According to PET-OMAD-S (machine-learned potential), orthorhombic GeSc₂SeTe₃ in Imm2, no. 44 (-1.5% [001] uniaxial strain) has a volume of 26.5 Å³/atom.
At the PBE level, silicon-II shows a volume of 15.5 Å³/atom. Measurements on Si (Fd-3m) find a volume of 20.02 Å³/atom (300 K, diffraction).
According to LDA, trigonal CdHgSeTe in P3m1, no. 156 has a volume of 29.9 Å³/atom.
At the PBEsol level, rhombohedral V₂CSi in R3̄m, no. 166 shows a volume of 11.2 Å³/atom.
According to r2SCAN, cubic SrTl in Pm3̄m, no. 221 (under biaxial strain of +1.2% in the (001) plane) has a volume of 34.1 Å³/atom. As measured, unstrained SrTl (Pm-3m) has a volume of 32.58 Å³/atom (diffraction).
According to MACE-MPA-0+D3(BJ) (machine-learned potential), GaAlO3 in Cm has a volume of 10.1 Å³/atom.
At the PBE level, monoclinic HfVO₄ in P2₁, no. 4 (FM spin arrangement) shows a volume of 10.5 Å³/atom.
At the PBE level, orthorhombic HfMn₄P₂ in Pmn2₁, no. 31 shows a volume of 12.2 Å³/atom.
According to PBEsol, tetragonal PbSiGe₂ in P4̄m2, no. 115 has a volume of 25.9 Å³/atom.
At the GFN1-xTB (tight binding) level, trigonal WMoS₂Se₂ in P3m1, no. 156 shows a volume of 18.3 Å³/atom.
At the r2SCAN level, monoclinic GaAl₄As₅ in Cm, no. 8 (-2% [001] uniaxial strain) shows a volume of 22.6 Å³/atom.
According to PET-OMAD-S (machine-learned potential), cubic HfFeSe in F4̄3m, no. 216 (+2.4% [111] uniaxial strain) has a volume of 16.0 Å³/atom.